Calculated properties

Sr2FeO3Br (P4/nmm, no. 129) was studied in r2SCAN, where its mean atomic volume equals 17.2 Å3/atom. Measurements on it find a volume of 16.72 Å³/atom (diffraction). Within r²SCAN+rVV10, Li2Si5B50O18 (P1) is found to have a mean atomic volume of 8.4 Å3/atom. Within r²SCAN+rVV10, TlLuTeSe (R3m, no. 160) is found to have a mean atomic volume of 30.3 Å3/atom. KF (F-43m) was studied in r2SCAN, where its mean atomic volume equals 25.3 Å3/atom. In the lab, KF (Fm-3m) shows a volume of 19.11 Å³/atom (diffraction). Within r²SCAN+rVV10, GeO2 (P2/m, no. 10) is found to have a mean atomic volume of 10.5 Å3/atom. In the lab, GeO2 (P42/mnm) shows a volume of 9.20 Å³/atom (diffraction). Within r2SCAN, CsMnN (P4/nmm, no. 129) is found to have a mean atomic volume of 26.0 Å3/atom. Ce3Ni2Ge2N3 (I4/mmm, no. 139) was studied in r2SCAN, where its mean atomic volume equals 15.6 Å3/atom. Within r2SCAN, UOS (P4/nmm) is found to have a mean atomic volume of 16.7 Å3/atom. Measurements on it find a volume of 16.48 Å³/atom (diffraction). Within LDA, WMoNi2Ir2 (P2_1/m, no. 11) is found to have a mean atomic volume of 13.0 Å3/atom. Co9O (P-3m1, no. 164) was studied in PBE, where its mean atomic volume equals 11.1 Å3/atom. Tl2AgCuS2 (P2/m, no. 10) was studied in optB86b-vdW, where its mean atomic volume equals 24.1 Å3/atom. Within r2SCAN, NaLaS4 (P4/nbm, no. 125) is found to have a mean atomic volume of 22.7 Å3/atom. Within r2SCAN, FeBe3 (Pm-3m, no. 221) is found to have a mean atomic volume of 8.5 Å3/atom. Na2NiPdO4 (P2/m, no. 10) was studied in r²SCAN+U, where its mean atomic volume equals 10.6 Å3/atom. Within r²SCAN+rVV10, Na2MgSnS4 (I-4, no. 82) is found to have a mean atomic volume of 24.8 Å3/atom. NaRuO3 (Im-3, no. 204) was studied in r2SCAN, where its mean atomic volume equals 10.8 Å3/atom. Within r2SCAN, YMnSi (P4/nmm, no. 129) is found to have a mean atomic volume of 19.3 Å3/atom. Pt2HfIn (P6_3/mmc, no. 194) was studied in r2SCAN, where its mean atomic volume equals 18.8 Å3/atom. Within r2SCAN, TiVGeC (P63mc) is found to have a mean atomic volume of 12.5 Å3/atom. PdCl2 (P-3, no. 147) was studied in r²SCAN+rVV10, where its mean atomic volume equals 22.9 Å3/atom. In experiments on PdCl2 (Pnnm), the volume is 23.33 Å³/atom (diffraction). NiMn2F6 (P-31m, no. 162) was studied in r²SCAN+U, where its mean atomic volume equals 12.1 Å3/atom. Within r2SCAN, TiSi2O6 (Fdd2, no. 43) is found to have a mean atomic volume of 17.0 Å3/atom. Na2GeN2 (I-42d, no. 122) was studied in HSE06, where its mean atomic volume equals 12.5 Å3/atom. Within r2SCAN, Ca3Be23Si4 (P321) is found to have a mean atomic volume of 11.9 Å3/atom.